Compound, Symmetry, System, Functional, V/N [Å³ per atom], observed
gadolinium cuprate, I4/mmm, -, MACE-MPA-0 (machine-learned potential), 13.0, volume = 12.85 Å³/atom (diffraction)
La3Ag, P6_3/mmc, under 2 GPa, PBEsol, 27.6, -
TlNaCl2, P4/mmm, -, PET-OMat-S (machine-learned potential), 25.6, -
Cu4NH, P-43m, -, PBE+D3, 10.8, -
Au4Zn, R-3m, "biaxial ε∥ = -2.4%, (0001) plane", MACE-MPA-0 (machine-learned potential), 17.2, -
yttrium niobate, P-4m2, -, PBE, 11.7, YNbO4 (C2/c): volume = 12.22 Å³/atom (diffraction)
Mo3Mn3Pt2, P-6m2, uniaxially strained by +0.8% along [1-100], PET-MAD-S 1.6 (machine-learned potential), 13.9, -
tetragonal perovskite lead titanate, -, -, SCAN, 13.1, "volume = 12.68 Å³/atom (298 K, diffraction)"
Zn5SSe4, R3m, -, Stillinger-Weber (force field), 22.2, -
Ti2NbN3, I4/mmm, "biaxial ε∥ = +2.25%, (001) plane", PET-OMat-S (machine-learned potential), 10.5, -
KLaZr2O6, I-42m, "biaxial ε∥ = +0.8%, (001) plane", PET-MAD-S 1.6 (machine-learned potential), 14.0, -
CuAu-ordered Ga2SbAs, -, "biaxial ε∥ = +2.25%, (100) plane", PW91, 28.2, -
NdCr2Fe10, Immm, -, PBE, 12.9, -
2H-LiNbS2, -, uniaxially strained by -3.6% along [11-20], vdW-DF, 16.3, unstrained LiNbS2 (P63/mmc): volume = 15.49 Å³/atom (diffraction)
PtAgCuAl, Pmmm, uniaxially strained by +0.5% along [010], optB88-vdW, 15.1, -
NaBeAs, F-43m, -, PET-MAD-S 1.6 (machine-learned potential), 16.4, NaBeAs (P63/mmc): volume = 18.85 Å³/atom (diffraction)